Crystal & Space group & Case & Theory & Remark & Result & measured \\
\hline
BaAu2VSe4 & I222 & no spin & HSE06 hybrid DFT & - & theoretical electronic band gap 0.00 eV & - \\
Be2Se4Sn3Te & R3m & on the lattice of Cd3Be2Se4Te & DFT (PBEsol) & - & DOS within ~0.2 eV of E_F 0.310 states/eV per atom & - \\
As2La4NbTe & P2/m & - & r2SCAN meta-GGA & - & theoretical electronic band gap 0.00 eV & - \\
rock-salt InP & Fm-3m & -1.5% biaxial strain in the (001) plane & r2SCAN meta-GGA & - & DOS within ~0.2 eV of E_F 0.491 states/eV per atom; mean carrier speed at the Fermi energy 7.000 10⁵ m/s; energy relative to the unstrained structure 5.775 meV per atom; mean biaxial stress (tension positive) -3.042 GPa & - \\
Ge5STe4 & Imm2 & - & DFT (PBEsol) & - & atomic volume 25.0 A^3/atom & - \\
Cs2F6KRh & Fm-3m & - & HSE06 hybrid DFT & - & m_e* 1.97 m_0 & - \\
MnN2Si & P63/mmc & - & DFT (PBEsol) & not the ground state & elastic constant C13 172.2 GPa; elastic constant C33 744.7 GPa; elastic constant C44 127.6 GPa; maximum local spin moment 2.234 Bohr magnetons; Poisson's ratio ν_H in the Hill approximation 0.245; longitudinal wave speed c_L in a polycrystal 8.744 km/s & - \\
Gd2S3-type Y2O3 & Pnma & -3% uniaxial strain along [010] & HSE06 hybrid DFT & - & atomic volume 12.5 A^3/atom & unstrained Y2O3 (Ia-3): volume 15.07 Å³/atom (298 K, diffraction) \\
Zr2V4TaMoGe4 & I4mm & on the lattice of Zr2Ti4TaMoGe4 & r2SCAN meta-GGA & - & elastic constant C33 262.9 GPa; elastic constant C44 72.61 GPa; Poisson's ratio ν_H in the Hill approximation 0.290; longitudinal wave speed c_L in a polycrystal 5.316 km/s; transverse elastic wave velocity in the polycrystal 2.892 km/s; Debye temperature Θ_D from the average sound velocity 374.6 K & - \\
CCdNi2Ru & P4/mmm & - & r2SCAN meta-GGA & - & crystallographic density D_x 9.487 g/cc; average nearest-neighbor distance 2.113 angstrom; unit-cell edge length a 3.888 angstrom; c-axis length 3.970 angstrom; average distance from the Cd site to its 12 nearest neighbors 2.769 angstrom & - \\
CoScSi2Ti & C2/m & - & vdW-DF2 & - & DOS within ~0.2 eV of E_F 0.614 states/eV per atom & - \\
Pt3Rh & Pm-3m & - & r2SCAN meta-GGA & - & atomic volume 14.9 A^3/atom & - \\